Simulation summary

With N12, we obtain for Zn₃P₂O₈ in P1̄ (-2.25% uniaxial strain along [010], other dimensions held) an electron effective mass of 0.46 m_e.
With optB88-vdW, we obtain for Ti3Ni2Ga3 in P-62m (on the lattice of Ti3Ru2Ga3) a computed band gap of 0.0 eV.
Calculations on rhombohedral perovskite BiAlO₃ (+1% biaxial strain in the (10-10) plane) with MACE-MPA-0 (machine-learned potential) yield an energy relative to the unstrained cell of 1.349 meV/atom and a mean in-plane stress, positive in tension of 1.818 GPa.
Calculations on Zn₈In in I4/mmm with PBEsol yield a volume of 15 Å³/atom.
With r2SCAN, we obtain for SiSn in F-43m (+1.5% biaxial strain in the (111) plane) (remark: without LO-TO splitting) a highest zone-center phonon of 345 cm-1.
With PET-MAD-S 1.6 (machine-learned potential), we obtain for Pb₂NbN₃ in C2/c a formation energy of -0.2 eV/atom.
With r2SCAN, we obtain for 1T-palladium diselenide (+2% uniaxial strain along [1-100]) a volume of 21 Å³/atom. In experiments on unstrained PdSe2 (Pbca), the volume is 21.20 Å³/atom (diffraction).
Calculations on MnFeRhGe in F4̄3m with PBEsol yield a magnetic moment of 1.0 μB/atom.
Calculations on RuSb in Pnma (+2.4% biaxial strain in the (010) plane, other dimensions held) with CHGNet 0.3.0 (machine-learned potential) (remark: doubtful: it relaxed to a cell whose proportions differ from the given one's by over 8%) yield an energy relative to the unstrained cell of 13.25 meV/atom and a mean in-plane stress, positive in tension of 4.743 GPa.
Calculations on FePdS₂ in P6̄m2 (at 4 GPa) with LDA yield a density of states within about 0.2 eV of the Fermi level of 0.811 states/eV per atom, a mean Fermi velocity of 2.917 10⁵ m/s and a largest spin moment on one atom of 0.000 μB.
Calculations on massicot (lead(II) oxide) (at 1 GPa) with rev-vdW-DF2 yield a computed smallest direct gap of 2.099 eV. When PbO (P4/nmm) at ambient pressure is measured, the smallest direct gap is 2.84 eV (300 K, optical absorption).
Calculations on Co₂O in Pnnm with PBEsol yield a longitudinal speed of sound in a polycrystal of 5.727 km/s, a transverse speed of sound in a polycrystal of 2.379 km/s and an elastic Debye temperature of 374.9 K.
With r2SCAN, we obtain for Zr2Nb3CrN6 in P3m1 (no spin) a density of states within about 0.4 eV of the Fermi level of 0.450 states/eV per atom.
With r2SCAN, we obtain for A15 V3Si in Pm-3n (+0.75% uniaxial strain along [111]) a volume of 13 Å³/atom. In the lab, unstrained V3Si (Pm-3n) shows a volume of 13.30 Å³/atom (diffraction).
Calculations on Ni₅Cu₃ in Cmmm with r2SCAN yield a lattice constant a of 7.032 Å, a lattice constant b of 7.046 Å, a lattice constant c of 3.490 Å, a density of 9.299 g/cm³ and a mean distance to the nearest neighbour of 2.464 Å.
Calculations on Zr₄MoN₃ in P6₃/mmc with LDA yield a computed band gap of 0.0 eV.
Calculations on antipolar orthorhombic zirconia with r2SCANh yield a computed band gap of 5.1 eV. Experiment gives ZrO2 (monoclinic, P21/c) a band gap of 5.83 eV (direct).
With HISS, we obtain for Rh₆PdCu in C2/m (+1.5% biaxial strain in the (001) plane, other dimensions held) a computed band gap of 0.0 eV.
Calculations on CdTe in P42/mnm (+1.12% shear strain between [001] and [110]) with PBEsol yield an electron effective mass of 0.07 m_e. In experiments on unstrained CdTe (F-43m), the electron mass is 0.11 m_e (298 K).
Calculations on PbZnSSe in P2/m with HSE06 yield a computed band gap of 0.0 eV.
With rVV10, we obtain for C₁₈H₁₀Cl₂ in P1̄ (at 2 GPa) a lowest optical phonon at the zone centre (negative if imaginary) of 30.43 cm⁻¹.
With PBEsol, we obtain for TlNiAlF₆ in P312 (+3.6% biaxial strain in the (0001) plane, other dimensions held) a magnetic moment of 0.2 μB/atom.
With r2SCAN+rVV10, we obtain for MnFe11Ir4 in Pm-3m (+1.6% biaxial strain in the (001) plane) a magnetic moment of 2.4 μB/atom.
Calculations on WPt₃ in Pm3̄n with r2SCAN yield a formation energy of -0.1 eV/atom.
Calculations on Ge₆S₂SeTe₃ in Pmmm with PET-OMAD-S (machine-learned potential) (remark: without LO-TO splitting) yield a highest zone-center phonon of 197 cm-1.
Calculations on CoPd₃In₂ in Cm (on the lattice of CoCu3In2) with HSE06 yield a density of states within about 0.4 eV of the Fermi level of 0.280 states/eV per atom, a spin polarisation near the Fermi level of -2.84 % and a largest spin moment on one atom of 1.905 μB.
With PBEsol, we obtain for Hf₂FeZn in P4/mmm (remark: without LO-TO splitting) a highest zone-center phonon of 188 cm-1.
Calculations on Zn₂HfSiO₆ in R3 with PBEsol (remark: doubtful) yield a hole mass (harmonic mean over directions) of 3.864 m_e.
Calculations on Ti4C2PSe in P-6m2 with r2SCAN yield a formation energy of -1.2 eV/atom.
With PBEsol, we obtain for HfFeIr₂Co₂Al₂ in P4̄m2 a volume of 13 Å³/atom.
Calculations on NiAg₆Al in P4/mmm with EAM (force field) yield a lowest optical phonon at the zone centre (negative if imaginary) of 81.43 cm⁻¹.
With HSE06+D3(BJ), we obtain for LuTeF in P1̄ (on the lattice of InTeF) a computed band gap of 2.7 eV.